First-principles data

BaLaYSnOS [P4/nmm]; r2SCAN+rVV10; ΔE_f: -2.19 eV atom⁻¹
Th₃N₄ [No. 220]; HSE06; ΔE_f: -1.59 eV atom⁻¹; vs experiment: Th3N4 (R-3m): formation enthalpy = -1315 kJ/mol, or -1.947 eV/atom (298.15 K, National Bureau of Standards evaluation of thermochemical measurements)
NbRuAs [Pnma]; r2SCAN; ΔE_f: -0.56 eV atom⁻¹
HfPo₂O₆ [No. 136]; r2SCAN; ΔE_f: -1.91 eV atom⁻¹
ZnGa2SeS3 [Pnma]; HSE06+D3; ΔE_f: -0.79 eV atom⁻¹
Zr₆Hg₆C₅ [No. 164]; r2SCAN; ΔE_f: -0.64 eV atom⁻¹
Ra3GaN3 [Pnma]; r2SCAN; ΔE_f: -0.48 eV atom⁻¹
PdPtHg2Bi2 [P-1]; r2SCAN+rVV10; ΔE_f: -0.16 eV atom⁻¹